Calculated properties

* TiBiFe2O6 in R3, +2% biaxial strain in the (0001) plane: DFT-PBEsol largest spin moment on one atom 3.551 μB, energy relative to the unstrained cell 6.720 meV/atom, mean in-plane stress, positive in tension 4.964 GPa
* SrLaFeO4 in Cmcm: DFT-PBE (remark: doubtful) largest spin moment on one atom 2.985 μB; vs observed: SrLaFeO4 (K2NiF4 type, I4/mmm): ordered moment = 4.96 μB (single crystal, for Fe)
* orthorhombic EuRuSi in Pnma, #62: PBE+U largest spin moment on one atom 6.710 μB
* cubic SbFe3F12 in Im-3m, #229: DFT-r2SCAN largest spin moment on one atom 4.290 μB
* triclinic SnBiVO5 in P-1, #2: PBE+U largest spin moment on one atom 0.000 μB
* orthorhombic CaLaNiO4 in Cmcm, #63: PBE+U largest spin moment on one atom 1.370 μB
* vanadium ditelluride (VTe2), two-dimensional crystal, with the lattice vectors of CrTe2: WC largest spin moment on one atom 0.932 μB
* monoclinic HfVTi2O8 in P2, #3: DFT-PBEsol largest spin moment on one atom 0.884 μB
* cubic BaSrRu2O6 in Fm-3m, #225: DFT-HSE06 largest spin moment on one atom 1.541 μB
* tetragonal La2NiTiO6 in P4/mmm, #123: DFT (LDA) (remark: doubtful) largest spin moment on one atom 0.411 μB; vs observed: La2NiTiO6 (P21/c): ordered moment = 2.05 μB (for Ni, 1.5 K, neutron powder diffraction)
* tetragonal EuCu8Si4 in I4/m, #87: PBE+U largest spin moment on one atom 6.730 μB
* rhombohedral La2FeAlO6 in R-3, #148: DFT-PBEsol largest spin moment on one atom 0.879 μB
* MnSe2O6 in P21/c: DFT-PBE largest spin moment on one atom 2.717 μB
* fcc nickel, ↑↓↑↓ spin stacking of (001) planes: DFT (LDA) largest spin moment on one atom 0.000 μB; vs observed: Ni (Fm-3m): ordered moment = 0.62 μB (for Ni, neutron scattering)
* tetragonal K3Cu2NiF9 in P4/mmm, #123: PBE+U largest spin moment on one atom 1.850 μB
* Y4MnCuTi2O12 in P-1, -4.5% biaxial strain in the (001) plane, other dimensions held: DFT-PBE largest spin moment on one atom 3.496 μB, energy relative to the unstrained cell 63.21 meV/atom, mean in-plane stress, positive in tension -21.02 GPa